First-principles data

Rh2RuAl4 intermetallic (R3m, no. 160), +1% (0001) biaxial strain
functional: DFT-r2SCAN
cell length a: 2.845 Å
lattice constant c: 43.82 Å
mass density: 6.728 g/cc
avg. NN distance rNN: 2.549 Å
shortest Al–X distance (X in the first shell): 2.540 Å
distance from Al to its farthest first-shell neighbor: 2.864 Å

Zr4AuCu (I422)
functional: OFR2
heat of formation: -0.26 eV atom⁻¹

Cd2ZnSSe2 (Cmc21, no. 36)
functional: DFT-HSE06
calculated minimum vertical band gap: 2.000 eV

Au3Ni4In2 intermetallic (C2/m, no. 12), -2% (001) biaxial strain
functional: DFT-r2SCAN
volume: 14.6 Å³/atom

silver manganese oxide (AgMnO2) (P-1, no. 2)
functional: PBE0
calculated VBM–CBM gap: 3.07 eV
lab value: AgMnO2 (C2/m): band gap = 1.43 eV (powder, indirect optical transition)

Co3Zn2Sn intermetallic (P-3m1, no. 164)
functional: PET-OMat-S (machine-learned potential)
second-order elastic constant C44: 58.25 GPa
Poisson's ratio from the Hill-averaged bulk and shear moduli: 0.309
longitudinal sound speed in the polycrystalline material: 5.197 km s⁻¹
transverse sound velocity vt of the polycrystalline aggregate: 2.733 km s⁻¹
θD from elastic constants: 387.2 K

Fe6CoPtNi4 intermetallic (Amm2, no. 38)
functional: DFT-PBEsol
cell length a: 2.541 Å
b-axis length: 5.040 Å
lattice constant c: 21.15 Å
mass density: 10.10 g/cc
avg. NN distance rNN: 2.474 Å

fluorite-type TiH2, uniaxial strain ε = +2% along [110]
functional: DFT-r2SCAN
volume: 7.1 Å³/atom
lab value: unstrained TiH2 (Fm-3m): volume = 7.25 Å³/atom (diffraction)

FeCo3Pt intermetallic (P21/m, no. 11)
functional: DFT-r2SCAN
DOS within ~0.2 eV of EF: 0.723 states/eV per atom
spin polarisation in the vicinity of the Fermi level: -59.52 %
largest on-site spin moment: 3.110 μ_B

Ta3Nb2Ru3 intermetallic (Cmmm, no. 65)
functional: DFT-PBEsol
volume: 15.9 Å³/atom

HfZrInAl intermetallic (P4mm, no. 99)
functional: MVS
DOS within ~0.2 eV of EF: 0.635 states/eV per atom
mean Fermi velocity ⟨vF⟩: 4.281 10⁵ m/s

BaNi3 intermetallic (R-3m, no. 166), -1.5% (0001) biaxial strain
functional: TM
calculated VBM–CBM gap: 0.00 eV